Computed values

crystal	space group	system	experiment	functional	result
Cu2AlInSn2O8	C2/m	-	-	LDA	heat of formation -1.61 eV atom⁻¹
TaMo2N3	Pmm2	Nb substituting for Ta, 12.5% Nb	-	PBE	N(E) within ~0.4 eV of E$_{F}$ 0.444 states/eV per atom
β-GaS	P6$_{3}$/mmc	atomically thin sheet, 3-layer slab	GaS (P63/mmc): ionisation energy = 6.5 eV (ultraviolet photoemission in ultrahigh vacuum)	HSE06@PBE	VBM depth below vacuum 6.33 eV
ordered Ge$_{0.5}$Si$_{2.5}$N$_{4}$	Pm	neutral nitrogen vacancy (site 1 of 8), 28-atom supercell	-	HSE03	computed widest band gap in the vicinity of the Fermi level 1.777 eV; computed E$_{LUMO}$ − E$_{HOMO}$ 0.771 eV; net spin magnetization integrated over the cell 0.999 μ_B; largest atomic spin magnetic moment 0.226 μ_B